* FeNi7 (Fm-3m): HSE06 hybrid DFT (remark: doubtful: the cell isn't fully relaxed; without LO-TO splitting) highest optical phonon frequency at Γ 306 cm⁻¹
* Mo2PdV3 (P4/mmm): GGA-PBEsol (remark: without LO-TO splitting) highest optical phonon frequency at Γ 298 cm⁻¹
* Co2RuSi2 (I4/mmm): r2SCAN meta-GGA (remark: without LO-TO splitting) highest optical phonon frequency at Γ 534 cm⁻¹
* RhSiSr (P4/nmm): SevenNet-0 (machine-learned potential) (remark: doubtful: it relaxed to a cell whose proportions differ from the given one's by over 8%; without LO-TO splitting) highest optical phonon frequency at Γ 303 cm⁻¹
* B19 AuTi: EAM (force field) (remark: without LO-TO splitting) highest optical phonon frequency at Γ 217 cm⁻¹
* HgSTe4Zn4 (R3m), +1% strain along [1-100], no Poisson relaxation: PET-MAD-S 1.6 (machine-learned potential) (remark: without LO-TO splitting) highest optical phonon frequency at Γ 293 cm⁻¹
* HfNZr2 (C2), +1% axial strain in the [100] direction: GGA-PBEsol (remark: without LO-TO splitting) highest optical phonon frequency at Γ 517 cm⁻¹
* PbGe8Si3 (P3m1), at 2 GPa: GGA-PBEsol (remark: without LO-TO splitting) highest optical phonon frequency at Γ 390 cm⁻¹
* Cu10CoNi (I4/mmm), on the lattice of Ir10CoNi: PET-OMat-S (machine-learned potential) (remark: without LO-TO splitting) highest optical phonon frequency at Γ 175 cm⁻¹
* Cu2Ga3La (P6/mmm), ε_biax = +1.6% in the (10-10) plane, all other strains zero: PET-OMat-S (machine-learned potential) (remark: without LO-TO splitting) highest optical phonon frequency at Γ 216 cm⁻¹
* ordered PtS0.5Se1.5 (Cm), pressurized to 2 GPa: r2SCAN+D3(BJ) (remark: without LO-TO splitting) highest optical phonon frequency at Γ 319 cm⁻¹
* ordered BeAs0.5P3.5 (P1): r2SCAN meta-GGA (remark: without LO-TO splitting) highest optical phonon frequency at Γ 579 cm⁻¹
* SnSi6C (Pm), -1.5% biaxial strain in the (100) plane: r2SCAN meta-GGA (remark: without LO-TO splitting) highest optical phonon frequency at Γ 745 cm⁻¹
* CuMgPtTi (F-43m): HSE06 hybrid DFT (remark: without LO-TO splitting) highest optical phonon frequency at Γ 306 cm⁻¹
* TiAg3 (P63/mmc): GGA-PBEsol (remark: without LO-TO splitting) highest optical phonon frequency at Γ 210 cm⁻¹
* AlCo2Fe (Fm-3m), -1.5% axial strain in the [111] direction: EAM (force field) (remark: without LO-TO splitting) highest optical phonon frequency at Γ 354 cm⁻¹
* phosphorus (R-3m): PET-OMat-S+D3(BJ) (machine-learned potential) (remark: without LO-TO splitting) highest optical phonon frequency at Γ 584 cm⁻¹; vs measured: P (orthorhombic A17 black phosphorus, Cmce): highest zone-centre phonon = 467 cm⁻¹ (Raman)
* HfTa4 (C2/m): GGA-PBEsol (remark: without LO-TO splitting) highest optical phonon frequency at Γ 139 cm⁻¹
* Al2CdTe4 (P4/nbm): GGA-PBEsol (remark: without LO-TO splitting) highest optical phonon frequency at Γ 341 cm⁻¹
* CoInSc2 (P4/mmm), (100)-plane biaxial strain: -1%: PET-OMat-S (machine-learned potential) (remark: without LO-TO splitting) highest optical phonon frequency at Γ 265 cm⁻¹
* AlCu6Ir (P4/mmm): PET-MAD-S 1.6 (machine-learned potential) (remark: without LO-TO splitting) highest optical phonon frequency at Γ 291 cm⁻¹
* Y4OS3 (Cmmm): MACE-MPA-0 (machine-learned potential) (remark: without LO-TO splitting) highest optical phonon frequency at Γ 323 cm⁻¹
* GeHg2Te4 (I-42m): rev-vdW-DF2 (remark: without LO-TO splitting) highest optical phonon frequency at Γ 204 cm⁻¹
* LiYSn2 (I4/mmm): PET-OMat-S (machine-learned potential) (remark: without LO-TO splitting) highest optical phonon frequency at Γ 274 cm⁻¹
* lead diselenide (I4/mcm), +1.5% axial strain in the [100] direction: GGA-PBEsol (remark: without LO-TO splitting) highest optical phonon frequency at Γ 258 cm⁻¹
* Bi2BrO4Sm (P4/mmm): GGA-PBEsol (remark: without LO-TO splitting) highest optical phonon frequency at Γ 505 cm⁻¹
* CaRuRhAs2 (I-4m2): optB88-vdW (remark: without LO-TO splitting) highest optical phonon frequency at Γ 256 cm⁻¹
* GaInSSe2 (Cc), (010)-plane biaxial strain: -1.5%: r2SCAN+D3(BJ) (remark: without LO-TO splitting) highest optical phonon frequency at Γ 386 cm⁻¹
* La2CrMoO8 (C2), +3% uniaxial strain along [001], other dimensions held: GGA-PBEsol (remark: without LO-TO splitting) highest optical phonon frequency at Γ 816 cm⁻¹
* ordered AlP0.25As0.75 (P3m1): GGA-PBEsol (remark: without LO-TO splitting) highest optical phonon frequency at Γ 429 cm⁻¹
* BiSCl (P3m1), on the lattice of BiSBr: HSE06+D3 (remark: without LO-TO splitting) highest optical phonon frequency at Γ 262 cm⁻¹
* FO4Rb3Se (P-43m): SevenNet-0 (machine-learned potential) (remark: without LO-TO splitting) highest optical phonon frequency at Γ 802 cm⁻¹